PBE predicts that IrCo₂ (P3m1) ((0001) in-plane biaxial strain of -2%) has a lattice constant a of 2.591 Å, a length of lattice vector c of 12.44 Å, a calculated density of 14.24 g cm⁻³, a ⟨dNN⟩ of 2.527 Å, a min. Co–1NN distance of 2.457 Å and a distance from cobalt to the furthest atom in its first coordination sphere of 2.623 Å.

PBEsol gives Ge₂TiSnO₆ (P4mm) a calculated density of 5.271 g cm⁻³, a ⟨dNN⟩ of 1.974 Å, a lattice constant a of 3.750 Å, a length of lattice vector c of 9.136 Å and an average Ge-site bond length (first coordination sphere) of 2.679 Å.

PBE gives ZrNb₇N₈ (C2/m) ((010) in-plane biaxial strain of -1%) a near-Fermi-level density of states (DOS, window half-width ≈ 0.4 eV) of 0.375 states/eV per atom, an energy difference ΔE with respect to the unstrained lattice of 3.502 meV/atom and a half-trace of the in-plane stress tensor (compression negative) of -4.676 GPa.

optB86b-vdW predicts that Sc₂InN₃ (P3̄m1) has an incompressibility of 196 GPa.

PET-MAD-S 1.6 (machine-learned potential) predicts that CuBiH₄ (R3̄m) has a softest optical mode frequency at q = 0 (negative if unstable) of -292.3 1/cm.

CHGNet 0.3.0 (machine-learned potential) gives cinnabar-type CdTe (P3121) (-3% biaxial strain in the (10-10) plane) a mean atomic volume of 32.0 A^3/atom. Experiment gives unstrained CdTe (F-43m) a volume of 34.01 Å³/atom (diffraction).

SevenNet-l3i5 (machine-learned potential) gives Pt2Si3 (P-3m1) a softest optical mode frequency at q = 0 (negative if unstable) of 25.22 1/cm.

PBE+U predicts that Eu₃CoSi₂Ge (C2/m) has a mean atomic volume of 23.7 A^3/atom.

PBE gives α-CsCl (+1.5% equibiaxial strain in (110), other strain components zero) a low-frequency dielectric constant of 11.4. In experiments on unstrained CsCl (Pm-3m), the static permittivity is 7.2 (infrared reflectivity oscillator fit).

rev-vdW-DF2 predicts that ZnPbO2 (P4mm) has an incompressibility of 42 GPa.

LDA gives YGaAl₂N₄ (P3m1) a hole conductivity effective mass (directional harmonic mean) of 0.792 m_0.

r2SCAN gives YNbO₄ (P2₁/c) a mean atomic volume of 13.1 A^3/atom. Experimentally, YNbO4 (C2/c) has a volume of 12.36 Å³/atom (diffraction).

MACE-MPA-0 (machine-learned potential) gives Ir₂PtNiSi₄ (Pm) a heat of formation of -0.65 eV per atom.

r2SCAN gives PbZrO3 (P4mm) (remark: doubtful: it includes the strain energy of another functional's geometry) an E − E(Pm3̄m) of -48.72 meV/atom.

MACE-MPA-0 (machine-learned potential) predicts that Li2CrSe2 (P-4m2) has a softest optical mode frequency at q = 0 (negative if unstable) of 86.86 1/cm.

rev-vdW-DF2 gives ScB₂P₃ (Cmcm) (in the AlB₂P₃ lattice) a theoretical min. direct gap of 0.633 eV.

PBE gives Rb₅CuSe₃ (P6̄2m) (remark: without LO-TO splitting) a highest optical phonon frequency at Γ of 166 1/cm.

PBEsol predicts that In₂AlSbAs₂ (Imm2) has a θD from the mean sound velocity of 252.2 K.

PBE+D3(BJ) gives Mo3ReS8 (Imm2) (at 3 GPa) a theoretical electronic band gap of 0.00 eV.

r2SCAN gives Ge₇Si₅ (P3m1) ((101̄0) in-plane biaxial strain of +1.5%) a length of lattice vector c of 19.73 Å, a calculated density of 4.066 g cm⁻³, a ⟨dNN⟩ of 2.410 Å, a min. Si–1NN distance of 2.390 Å, a distance from silicon to the furthest atom in its first coordination sphere of 2.453 Å and an out-of-plane strain normal to (101̄0) of -0.560 %.

GFN1-xTB (tight binding) gives rocksalt PbSe (Fm3̄m) (initial structure: Pnma) a mean atomic volume of 26.0 A^3/atom. In experiments on it, the volume is 28.67 Å³/atom (298 K, diffraction).

HSEsol gives Ga2Al2As3Bi (Pm) (remark: doubtful: the step to a band edge, which was taken from another method's bands, may not hold here) a theoretical electronic band gap of 0.00 eV.

MACE-MPA-0 (machine-learned potential) gives HfZrGe2O8 (I-4) (+1% biaxial strain in the (100) plane) an energy difference ΔE with respect to the unstrained lattice of 2.368 meV/atom and a half-trace of the in-plane stress tensor (compression negative) of 3.493 GPa.

PBEsol predicts that ordered Sn₀.₂₅Si₀.₇₅ (P4̄m2) (under +3.6% shear between [100] and [001]) (remark: doubtful: the gap is so narrow that the bands may be crossed or inverted) has a theoretical min. direct gap of 0.392 eV.

r2SCAN gives ordered Hf₀.₃₇₅Zr₀.₆₂₅N (P6̄m2) (P6̄m2 chemical order, 38% hetero-pairs) a lattice constant a of 3.167 Å, a length of lattice vector c of 21.85 Å, a calculated density of 9.660 g cm⁻³ and a ⟨dNN⟩ of 2.274 Å.

PBE gives TiVGe₂ (Pmmm) (P = 4.5 GPa) a mean atomic volume of 14.9 A^3/atom.

r2SCAN gives Ga₃SbSe₃Te₃ (Cm) (remark: doubtful) a near-Fermi-level density of states (DOS, window half-width ≈ 0.2 eV) of 0.028 states/eV per atom.

PET-MAD-S 1.6 (machine-learned potential) predicts that CsLiCrO₄ (F4̄3m) ((111) in-plane biaxial strain of -1.5%) has a softest optical mode frequency at q = 0 (negative if unstable) of -59.89 1/cm.

PBE+D3(BJ) gives Hf₂ZrSe₃Te₃ (Cm) (uniaxial [010] strain of +2%, laterally clamped) a ⟨dNN⟩ of 2.738 Å, a min. Hf–1NN distance of 2.662 Å and a distance from hafnium to the furthest atom in its first coordination sphere of 2.897 Å.

SevenNet-l3i5 (machine-learned potential) gives Nb₂TiRuO₈ (P2/m) (remark: without LO-TO splitting) a highest optical phonon frequency at Γ of 670 1/cm.

PBEsol gives Li₂TaNbO₆ (R3̄) ((0001) in-plane biaxial strain of +1%) an energy difference ΔE with respect to the unstrained lattice of 1.311 meV/atom and a half-trace of the in-plane stress tensor (compression negative) of 2.394 GPa.

PBEsol predicts that ordered Si₀.₅Ge₂.₅N₄ (Pm) has a lattice constant a of 8.008 Å, a lattice parameter b of 3.067 Å, a length of lattice vector c of 8.023 Å, a calculated density of 4.892 g cm⁻³, a ⟨dNN⟩ of 1.815 Å and a lattice angle β of the conventional cell of 119.9 degrees.